First-principles data

KBiO2 [C2/c] was studied in r²SCAN+rVV10, where its volume equals 18.4 Å³ per atom. In experiments on it, the volume is 18.92 Å³/atom (diffraction). Within r²SCAN, MgNiP [F-43m] is found to have a magnetic moment of 0.00 μB per atom. TiPt6Sn [Fm-3m] was studied in r²SCAN, where its volume equals 15.7 Å³ per atom. Within r²SCAN, the Ta13Nb2(2 2 1) surface [P42/mnm] is found to have a surface energy of 2.80 J/m². Ho8Bi3O8Te [C2/m] was studied in r²SCAN, where its contrast of the reflectance between polarisations at 633 nm equals 51 points and its redness a* less yellowness b* equals -2.0. Li6SrBi2Te [R3m] was studied in HSE06+D3, where its formation energy equals -0.96 eV per atom. Within r²SCAN, the CaY3O2N2(0 0 1) surface [I4/mmm] is found to have a surface energy of 1.06 J/m². Within r²SCAN, Cu4TiTeSe3 [R3m] (temperature: 300) is found to have a lattice thermal conductivity along c at 300 K by the Boltzmann equation in r2SCAN of 3.18 W/(m K). Cs4Zn7Ga3Sb13 [R3c] was studied in r²SCAN, where its formation energy equals -0.33 eV per atom. Within r²SCAN+rVV10, the (1-10) surface of Ag3CuSi2Te6 [P1] is found to have a surface energy of 0.41 J/m². Within HSE06, intrinsic part, bands filled at 300 K, AgBi5Te2 [R3m] is found to have a spin Hall conductivity in HSE06 of 457 ħ/e S/cm and a spin Hall conductivity in HSE06 with the spin along its own flow of 226 ħ/e S/cm. Within r²SCAN, CaB2O4 (calcium metaborate) [C2/c] is found to have a volume of 11.0 Å³ per atom. Measurements on CaB2O4 (Pccn) find a volume of 10.35 Å³/atom (diffraction). Within r²SCAN+rVV10, NdAsSe [Imm2] is found to have a formation energy of -1.71 eV per atom. C [Fd-3m] (temperature: 300, grain: 20) was studied in Boltzmann equation in PET-MAD, on a structure that the potential relaxed and DFT didn't, where its share of the lattice thermal conductivity that is tunnelling between modes at 300 K by the Boltzmann equation in a learned potential equals 0.00 %, its share of the heat-carrying phonons' scattering that is by four-phonon collisions at 300 K by the Boltzmann equation in a learned potential equals 1.0 %, its free path beyond which half of the heat is carried at 300 K by the Boltzmann equation in a learned potential equals 556.5 nm, its lattice thermal conductivity along a at 300 K by the Boltzmann equation in a learned potential equals 2166.20 W/(m K), its lattice thermal conductivity along b at 300 K by the Boltzmann equation in a learned potential equals 2166.20 W/(m K) and its lattice thermal conductivity along c at 300 K by the Boltzmann equation in a learned potential equals 2166.20 W/(m K). In experiments on C (Fd-3m), the thermal conductivity is 2200 W/(m K) (300 K) and the thermal conductivity is 2000 W/(m K) (diamond, 293 K). Within r²SCAN with the coupling to phonons, CaC7 [Cmmm] (spin-orbit: if heavy) is found to have a Sommerfeld coefficient γ in r2SCAN, with any correction for spin-orbit coupling of 8.33 mJ/(mol K²). Within r²SCAN, ZrSnO4 [I41md] is found to have a volume of 12.5 Å³ per atom. The (10-10) surface of VMo3N4 [P63mc] was studied in r²SCAN, where its surface energy equals 2.24 J/m². SnGeTe2 [Pmc21] was studied in HSE06, on the structure from r²SCAN+rVV10, where its electronic permittivity in HSE06 equals 17.83. Cu3Hg2Ga3Ge4Te16 [P-4] was studied in HSE06, where its calculated least direct gap equals 1.13 eV, its density equals 5.88 g/cm³ and its energy above competing phases equals 23 meV/atom. Within the Boltzmann equation for a metal (on r²SCAN's electron-phonon coupling, with PBEsol's spin-orbit correction), Pd5Ag3Au4 [Pmm2] is found to have a mean free path of electrons at 300 K in r2SCAN, with any correction for spin-orbit coupling of 59.3 nm, a phonon-limited resistivity at 300 K in r2SCAN, with any correction for spin-orbit coupling of 4.17 μΩ cm, a resistivity at 300 K of a square wire 8 nm wide in r2SCAN, with any correction for spin-orbit coupling of 37.0 μΩ cm, a Drude lifetime of the electrons at 300 K of 74.8 fs, a ratio of the highest to the lowest resistivity by direction in r2SCAN, with any correction for spin-orbit coupling of 1.61 and a phonon-limited resistivity at 300 K along the best direction in r2SCAN, with any correction for spin-orbit coupling of 3.63 μΩ cm. LiNbO3-type ZnTiO3 [R3c] was studied in r²SCAN, an upper bound, where its depth of the polar well equals 32.0 meV per atom and its barrier to reversing the polarisation equals 32.0 meV per atom. Within r²SCAN+rVV10, NaZn2Cr2O10H3 [C2/m] is found to have a shear modulus of 37 GPa and a Young's modulus of 95 GPa. ScTiN2 [P4/mmm] was studied in r²SCAN, where its density equals 4.86 g/cm³, its energy above competing phases equals 38 meV/atom, its cohesive energy equals 6.59 eV/atom and its states at Fermi level equals 0.28 per eV per atom. La2MgTiO6 (lanthanum magnesium titanate) [P21/c] was studied in r²SCAN, where its formation energy equals -3.57 eV per atom. Within HSE06, Be2ZnAs2 [P-4m2] is found to have a calculated band gap of 0.00 eV. Within r²SCAN, the ZrOsSb(3 3 1) surface [F-43m] is found to have a surface energy of 1.50 J/m². YV(BO3)2 [R-3] (temperature: 300) was studied in HSE06 (remark: without scattering by spins), where its lattice thermal conductivity in its best direction at 300 K by the Boltzmann equation in HSE06 equals 10.83 W/(m K), its mean lattice thermal conductivity with one isotope of each element at 300 K by the Boltzmann equation in HSE06 equals 10.49 W/(m K), its lattice thermal conductivity along a at 300 K by the Boltzmann equation in HSE06 equals 10.83 W/(m K), its lattice thermal conductivity along b at 300 K by the Boltzmann equation in HSE06 equals 10.83 W/(m K) and its lattice thermal conductivity along c at 300 K by the Boltzmann equation in HSE06 equals 9.47 W/(m K). Within r²SCAN, TaBeB [P63/mmc] is found to have a resistivity at 300 K of a square wire 8 nm wide in r2SCAN of 50.5 μΩ cm. the LiTl2CrF6(1 1 1) surface [Fm-3m] was studied in r²SCAN, where its surface energy equals 0.25 J/m². Sr4IrO6 [R-3c] was studied in r²SCAN, where its depth of absorption at 30.4 nm by TDDFT equals 16.7 nm, its depth of absorption at 58.4 nm by TDDFT equals 9.3 nm, its reflectance at 30.4 nm by TDDFT equals 2.26 % and its reflectance at 58.4 nm by TDDFT equals 5.6 %. the Hf3Sb2O9(0 0 1) surface [C2] was studied in r²SCAN, where its surface energy equals 0.07 J/m². LiNbO3-type magnesium titanate [R3c] was studied in r²SCAN, where its bulk modulus equals 176 GPa. In experiments on MgTiO3 (R-3), the bulk modulus is 161 GPa (single crystal, high-pressure single-crystal X-ray diffraction).